We ran TM on CrS2 (chromium disulfide) in R3m and found that its calculated largest energy gap near the Fermi level is 0.431 eV and its calculated gap between the highest occupied and lowest unoccupied levels is 0.431 eV. When In4Ga3AlP8 in Cm is calculated with DSH, the calculated largest energy gap near the Fermi level is 1.883 eV and the calculated gap between the highest occupied and lowest unoccupied levels is 1.883 eV. We ran HSE06 on Se substituting for Te (site 5 of 7) in MgCd5ZnTe7 in R3m (1 in 21) and found that its calculated largest energy gap near the Fermi level is 1.612 eV and its calculated gap between the highest occupied and lowest unoccupied levels is 1.612 eV. When a neutral Se-on-Bi antisite (site 2 of 2) in Bi2Se3 in P21/m (40-atom cell) is calculated with HSE06 (remark: doubtful: a missing or small moment may come from starting with too little spin, or none), the calculated largest energy gap near the Fermi level is 0.869 eV and the calculated gap between the highest occupied and lowest unoccupied levels is 0.000 eV. When undoped Bi2Se3 (rhombohedral alpha, R-3m) is measured, the band gap is 0.35 eV. We ran HSE06 on a neutral Ba vacancy (9-fold site) in Ba3InSe4Cl in I4/mcm (36-atom cell) and found that its calculated largest energy gap near the Fermi level is 2.945 eV and its largest local magnetic moment (spin contribution) is 0.154 μB. When BiO4Te in Cc is calculated with HSE06, the calculated largest energy gap near the Fermi level is 3.827 eV and the calculated gap between the highest occupied and lowest unoccupied levels is 3.827 eV. We ran HSE06 on phosphorus replacing oxygen in CaSc2O4 (calcium scandium oxide) in I41/amd (1 of 16 replaced) and found that its calculated largest energy gap near the Fermi level is 2.240 eV, its calculated gap between the highest occupied and lowest unoccupied levels is 0.000 eV, its total spin magnetic moment of the cell is 1 μB and its largest local magnetic moment (spin contribution) is 0.344 μB. When neutral aluminum on the indium site (site 2 of 2) in Al2Ga3In3P8 in Pmm2 (supercell size: 64 atoms) is calculated with MS0, the calculated largest energy gap near the Fermi level is 1.944 eV and the calculated gap between the highest occupied and lowest unoccupied levels is 1.944 eV. We ran DD-RSH-CAM on a neutral missing yttrium atom in AgSe4Sr2Y in P2/m (supercell size: 32 atoms) (remark: doubtful: the moment doesn't fit the electron count, so bands are partly filled on this k-mesh) and found that its calculated largest energy gap near the Fermi level is 1.600 eV, its calculated gap between the highest occupied and lowest unoccupied levels is 0.000 eV, its total spin magnetic moment of the cell is 1.5 μB and its largest local magnetic moment (spin contribution) is 0.217 μB. We ran HSE06 on mercury replacing silver in Ag2CdSe4Si in I-42m (1 of 8 replaced) and found that its calculated largest energy gap near the Fermi level is 1.023 eV and its calculated gap between the highest occupied and lowest unoccupied levels is 0.000 eV. We ran DD-r2SCANH on Zn substituting for Mg in MgGeAs2 in I-42d (1 in 8) and found that its calculated largest energy gap near the Fermi level is 1.476 eV and its calculated gap between the highest occupied and lowest unoccupied levels is 1.476 eV. We ran HSE06 on Hg3SeTe5Zn3 in Pm and found that its calculated largest energy gap near the Fermi level is 0.677 eV and its calculated gap between the highest occupied and lowest unoccupied levels is 0.677 eV. We ran HSE06 on a neutral Al interstitial in Zn3Al2O6 in R3m (44-atom cell) and found that its calculated largest energy gap near the Fermi level is 2.051 eV, its calculated gap between the highest occupied and lowest unoccupied levels is 0.731 eV, its total spin magnetic moment of the cell is 1 μB and its largest local magnetic moment (spin contribution) is 0.088 μB. We ran PBE0-1/3+SOC on a neutral selenium self-interstitial in AgLaSeTe in R-3m (supercell size: 32 atoms) and found that its calculated largest energy gap near the Fermi level is 2.804 eV and its calculated gap between the highest occupied and lowest unoccupied levels is 2.804 eV. When a neutral missing strontium atom (next to 3 Se and 3 Te) in SeSr3Te2 in P-3m1 (supercell size: 24 atoms) is calculated with r2SCAN, the calculated largest energy gap near the Fermi level is 2.409 eV and the calculated gap between the highest occupied and lowest unoccupied levels is 0.000 eV. We ran HSE06 on AlIrLiTa in F-43m and found that its calculated largest energy gap near the Fermi level is 1.059 eV and its calculated gap between the highest occupied and lowest unoccupied levels is 1.059 eV.